When Zn₄Co₂Mn (#166) is calculated with PBEsol+SOC, the net magnetic moment is 0.61 μB per atom.

When NbTi (#227) is calculated with MS0, the density of states within about 0.2 eV of the Fermi level is 1.910 states/eV per atom and the mean Fermi velocity is 3.324 10⁵ m/s.

We ran HSE on Nb2PtPd (P4/mmm) (remark: without LO-TO splitting) and found that its highest zone-center phonon frequency is 246 cm⁻¹.

When Zr₂SiGeO₈ (#119) (biaxially strained by +1% in the (110) plane) is calculated with r²SCAN, the lattice constant a is 6.667 Å, the lattice constant c is 6.190 Å, the density is 4.965 g/cm³, the mean distance to the nearest neighbour is 1.762 Å, the shortest distance from Zr to its first shell of neighbours is 2.105 Å and the longest distance from Zr to its first shell of neighbours is 2.345 Å.

When Ni2MnCu (C2/c) is calculated with DFT-LDA (remark: not the ground state; doubtful: it includes the strain energy of another functional's geometry), the energy of mixing from NiCu and NiMn in the Pmmn structure is 144.8 meV/atom.

We ran SCAN on Pt₂ZrS₄Se₂ (#8) (remark: doubtful: it includes the strain energy of another functional's geometry) and found that its formation energy is -0.89 eV per atom.

We ran HSE on AlGa₂P₂As (#44) (biaxially strained by +3% in the (010) plane) and found that its calculated band gap is 1.98 eV.

We ran rev-vdW-DF2 on TlCdCsCl₆ (#149) and found that its formation energy is -1.31 eV per atom.

We ran HSE on Al₃CaSr₂ (#123) (lattice parameters set to Sr₂CaMg₃ values) and found that its calculated band gap is 0.00 eV.

We ran r²SCAN+D3(BJ) on BiSbSe₂Te (#11) (remark: without LO-TO splitting) and found that its highest zone-center phonon frequency is 188 cm⁻¹. Measurements on BiSbSe2Te (alloy, R-3m) find a highest zone-centre phonon of 186.6 cm⁻¹ (5 K, Raman).

When FeGaLa₂O₆ (#148) is calculated with PET-OMat-S (machine-learned potential) (remark: not the ground state), the elastic constant C44 is 69.78 GPa, the Poisson's ratio (Hill average) is 0.301, the longitudinal speed of sound in a polycrystal is 6.121 km/s, the transverse speed of sound in a polycrystal is 3.264 km/s and the elastic Debye temperature is 469.7 K.

We ran HSEsol on YTaAs (I4/mmm) (+1.5% biaxial strain in the (001) plane) and found that its calculated band gap is 0.00 eV.

We ran GGA-PBEsol on Al₂GaN₃ (#44) and found that its static dielectric constant is 9.1.

We ran vdW-DF3-opt2 on Ca4La3YZn4 (Cm) (remark: doubtful: it includes the strain energy of another functional's geometry) and found that its energy of mixing from CaLaZn and CaYZn in the I4mm structure is 5.480 meV/atom.

When TiMn₂CdO₆ (#146) is calculated with HSE (remark: without LO-TO splitting), the highest zone-center phonon frequency is 675 cm⁻¹.

When Ti2PtNiAl2 (P-6m2) is calculated with r²SCAN, the lattice constant a is 4.337 Å, the lattice constant c is 5.371 Å, the density is 7.658 g/cm³ and the mean distance to the nearest neighbour is 2.546 Å.

We ran r²SCAN on BaSi2 (P4332) (+2% biaxial strain in the (111) plane, other dimensions held) and found that its energy relative to the unstrained cell is 8.813 meV/atom and its mean in-plane stress, positive in tension is 2.626 GPa.

When red zinc diphosphide (uniaxial strain ∥ [001]: -2.25%, transverse dimensions constant) is calculated with GGA-PBEsol (remark: doubtful), the static dielectric constant is 11.1. Experimentally, unstrained ZnP2 (P21/c) has a static permittivity of 10.1 (along b).

We ran r²SCAN+rVV10 on GeI₂ (germanium diiodide) (#156) and found that its lowest optical phonon at the zone centre (negative if imaginary) is 14.80 cm⁻¹.

We ran MACE-MPA-0 (machine-learned potential) on ZnLaAsO (#166) and found that its bulk modulus is 88 GPa.

When Cs2CoS2F (P-3m1) is calculated with SOGGA11, the volume is 24.9 Å³ per atom.

When Cd3HgZn2Te6 (P3m1) (at 1.5 GPa) is calculated with DFT-LDA (remark: doubtful: the gap is so narrow that the bands may be crossed or inverted), the calculated smallest direct gap is 0.117 eV.

We ran GGA-PBEsol on Nb₂WC₂Si (#194) (remark: without LO-TO splitting) and found that its highest zone-center phonon frequency is 662 cm⁻¹.

When Sn₃GeSi₆ (#160) is calculated with r²SCAN (remark: doubtful: the gap is so narrow that the bands may be crossed or inverted), the calculated band gap is 0.10 eV.